{"formula": "Co2B", "sg": "I4/mcm", "xc": "MACE-MPA-0 (machine-learned potential)", "mean atomic volume [Å3/atom]": 9, "experiment": "volume 8.85 Å³/atom (diffraction)"}